Calculated properties

Selenium substituting for iodine in monoclinic Sr2ZnO2I2 (C2/m) (substituted fraction x = 1/12) was studied in r2SCANh, where its calculated widest band gap in the vicinity of the Fermi level equals 3.097 eV, its calculated energy separation between the highest filled and lowest empty states equals 1.147 eV, its total spin moment ms of the cell equals 1 μ_B and its highest spin moment of any atom equals 0.558 μ_B.
SbBrCl3 (P1) was studied in r2SCANh (remark: doubtful), where its calculated widest band gap in the vicinity of the Fermi level equals 2.323 eV.
Selenium substituting for oxygen (site 4 of 6) in monoclinic Ta2GeO6 (Cc) (substituted fraction x = 1/24) was studied in DD-PBE0, where its calculated widest band gap in the vicinity of the Fermi level equals 3.233 eV and its calculated energy separation between the highest filled and lowest empty states equals 3.233 eV.
Within HSE, tetragonal RbNaO (P4/nmm) is found to have a calculated widest band gap in the vicinity of the Fermi level of 3.681 eV and a calculated energy separation between the highest filled and lowest empty states of 3.681 eV.
Within r2SCAN+D4, neutral antisite sodium on the aluminum sublattice in tetragonal Na2H4AlO4Cl (P4/nmm) (48 atoms/cell) is found to have a calculated widest band gap in the vicinity of the Fermi level of 4.678 eV and a calculated energy separation between the highest filled and lowest empty states of 0.000 eV.
Within HSE, orthorhombic ordered TiPtGe0.4Si0.6 (Imm2) is found to have a calculated widest band gap in the vicinity of the Fermi level of 1.663 eV and a calculated energy separation between the highest filled and lowest empty states of 1.663 eV.
monoclinic K2H2FeOF5 (C2/c) was studied in HSE, where its calculated widest band gap in the vicinity of the Fermi level equals 4.936 eV, its calculated energy separation between the highest filled and lowest empty states equals 4.936 eV and its highest spin moment of any atom equals 4.334 μ_B.
Within HSE, ruthenium substituting for aluminum in α-AgAlO2 (substituted fraction x = 1/7) is found to have a calculated widest band gap in the vicinity of the Fermi level of 1.944 eV, a calculated energy separation between the highest filled and lowest empty states of 1.944 eV, a total spin moment ms of the cell of 1 μ_B and a highest spin moment of any atom of 0.877 μ_B. Experimentally, undoped AgAlO2 (3-layer polytype, R-3m) has a band gap of 3.2 eV (powder, diffuse reflectance).
Within HSE06+D3(BJ), antimony substituting for selenium in tetragonal GaPSe4 (P-42c) (substituted fraction x = 1/32) is found to have a calculated widest band gap in the vicinity of the Fermi level of 0.972 eV, a calculated energy separation between the highest filled and lowest empty states of 0.898 eV, a total spin moment ms of the cell of 1 μ_B and a highest spin moment of any atom of 0.169 μ_B.
Within HSE, a neutral tellurium vacancy (site 3 of 3) in rhombohedral ordered Mg0.5Cd0.5Se0.25Te0.75 (R3m) (32 atoms/cell) is found to have a calculated widest band gap in the vicinity of the Fermi level of 1.309 eV and a calculated energy separation between the highest filled and lowest empty states of 1.309 eV.
Within GGA-PBEsol, a neutral hydrogen vacancy in monoclinic NaOH (24 atoms/cell) is found to have a calculated widest band gap in the vicinity of the Fermi level of 2.668 eV and a calculated energy separation between the highest filled and lowest empty states of 0.163 eV.
Within GW (G0W0 from r2SCAN), a neutral silicon self-interstitial in orthorhombic Zr3Ge2SiN8 (Imm2) (28 atoms/cell) (remark: doubtful: the cells may differ in a second way, such as a distortion that only some of them made, so their differences needn't come from the stated change) is found to have a calculated widest band gap in the vicinity of the Fermi level of 1.451 eV and a calculated energy separation between the highest filled and lowest empty states of 1.451 eV.
Within HSE, In2Ga3Al3P8 (Pm) is found to have a calculated widest band gap in the vicinity of the Fermi level of 2.151 eV and a calculated energy separation between the highest filled and lowest empty states of 2.151 eV.
Within BEEF-vdW, a neutral Hf vacancy in HfZrO4 (I41md) (48-atom cell) is found to have a calculated widest band gap in the vicinity of the Fermi level of 3.203 eV and a calculated energy separation between the highest filled and lowest empty states of 0.372 eV.
Hydrogen substituting for oxygen (site 1 of 4) in monoclinic Zn2Si3O8 (C2/m) (substituted fraction x = 1/24) was studied in HSE, where its calculated widest band gap in the vicinity of the Fermi level equals 2.885 eV, its calculated energy separation between the highest filled and lowest empty states equals 1.750 eV, its total spin moment ms of the cell equals 1 μ_B and its highest spin moment of any atom equals 0.071 μ_B.
Within HISS, a neutral beryllium self-interstitial in orthorhombic Sr2BeP2 (Cmc2_1) (30 atoms/cell) is found to have a calculated widest band gap in the vicinity of the Fermi level of 0.766 eV and a calculated energy separation between the highest filled and lowest empty states of 0.000 eV.
Pt substituting for Cu in CsCu3O2 (P-3m1) (5.56% Pt) was studied in RS-DDH (remark: doubtful: a missing or small moment may come from starting with too little spin, or none), where its calculated widest band gap in the vicinity of the Fermi level equals 2.404 eV, its calculated energy separation between the highest filled and lowest empty states equals 0.000 eV, its total spin moment ms of the cell equals 0.000 μ_B and its highest spin moment of any atom equals 0.000 μ_B.
Within DD-r2SCANH, SrCaAl4O8 (Imm2) is found to have a calculated widest band gap in the vicinity of the Fermi level of 8.071 eV and a calculated energy separation between the highest filled and lowest empty states of 8.071 eV.
monoclinic Na4MgGe2Se6 (C2) was studied in r²SCAN, where its calculated widest band gap in the vicinity of the Fermi level equals 2.315 eV and its calculated energy separation between the highest filled and lowest empty states equals 2.315 eV. As measured, Na4MgGe2Se6 (C2) has a band gap of 2.53 eV (UV-vis-NIR diffuse reflectance).
Aluminum substituting for tin in orthorhombic KSn2I5 (Fmmm) (substituted fraction x = 1/8) was studied in HSE12, where its calculated widest band gap in the vicinity of the Fermi level equals 1.528 eV, its calculated energy separation between the highest filled and lowest empty states equals 1.528 eV, its total spin moment ms of the cell equals 1 μ_B and its highest spin moment of any atom equals 0.351 μ_B.
Within HISS, a 2D sheet of Zr3Se4Te2 (remark: doubtful) is found to have a calculated widest band gap in the vicinity of the Fermi level of 0.873 eV and a calculated energy separation between the highest filled and lowest empty states of 0.873 eV.
Niobium substituting for silicon (site 1 of 2) in monoclinic SiO2 (C2/c) (substituted fraction x = 1/18) was studied in RS-DDH (remark: doubtful), where its calculated widest band gap in the vicinity of the Fermi level equals 5.274 eV. As measured, undoped SiO2 (quartz, P3121) has a band gap of 9.0 eV (approximate).
Within DD-r2SCANH, stannite-type Cu2CdSiTe4 is found to have a calculated widest band gap in the vicinity of the Fermi level of 1.227 eV and a calculated energy separation between the highest filled and lowest empty states of 1.227 eV.
hexagonal Bi2Si3O9 (P6_3/m) was studied in HSE, where its calculated widest band gap in the vicinity of the Fermi level equals 5.041 eV and its calculated energy separation between the highest filled and lowest empty states equals 5.041 eV.
Within PBE0, selenium substituting for tellurium in rhombohedral CdAlBiTe (R3m) (substituted fraction x = 1/7) is found to have a calculated widest band gap in the vicinity of the Fermi level of 1.165 eV and a calculated energy separation between the highest filled and lowest empty states of 1.165 eV.
Zinc substituting for aluminum in hexagonal AlB2N3 (P6_3mc) (dopant: Zn, 12.5%) was studied in LDA (remark: doubtful), where its calculated widest band gap in the vicinity of the Fermi level equals 3.168 eV.
Gallium substituting for beryllium in tetragonal BeCdSe2 (I-42d) (substituted fraction x = 1/8) was studied in HSE, where its calculated widest band gap in the vicinity of the Fermi level equals 2.273 eV and its calculated energy separation between the highest filled and lowest empty states equals 0.000 eV.
Within HSE12, gallium substituting for carbon (site 1 of 2) in monoclinic Y2C3N6 (C2/m) (substituted fraction x = 1/9) is found to have a calculated widest band gap in the vicinity of the Fermi level of 2.978 eV, a calculated energy separation between the highest filled and lowest empty states of 1.138 eV, a total spin moment ms of the cell of 1 μ_B and a highest spin moment of any atom of 0.343 μ_B.
Within LDA, Te substituting for As in Rb2SnAs2 (Ibam) (1 in 12) (remark: doubtful: the moment doesn't fit the electron count, so bands are partly filled on this k-mesh) is found to have a calculated widest band gap in the vicinity of the Fermi level of 0.459 eV and a calculated energy separation between the highest filled and lowest empty states of 0.000 eV.
Na substituting for Ca in Sr4CaO5 (I4/m) (1 in 4) was studied in r²SCAN (remark: doubtful: the moment doesn't fit the electron count, so bands are partly filled on this k-mesh), where its calculated widest band gap in the vicinity of the Fermi level equals 4.037 eV and its calculated energy separation between the highest filled and lowest empty states equals 0.000 eV.
Within HSE, bismuth substituting for strontium in tetragonal Sr2SnO4 (P4_2/ncm) (substituted fraction x = 1/8) is found to have a calculated widest band gap in the vicinity of the Fermi level of 3.462 eV and a calculated energy separation between the highest filled and lowest empty states of 0.000 eV. Measurements on undoped Sr2SnO4 (Cmce) find an optical gap of 4.6 eV (roughly, at an unstated temperature, by optical absorption).
Within HSE12s, Ag substituting for Cu in Cu2ZnSiS4 (Pmn21) (1 in 8) is found to have a calculated widest band gap in the vicinity of the Fermi level of 2.866 eV and a calculated energy separation between the highest filled and lowest empty states of 2.866 eV. In the lab, undoped Cu2ZnSiS4 (orthorhombic, wurtzite-derived, Pmn21) shows a band gap of 2.94 eV.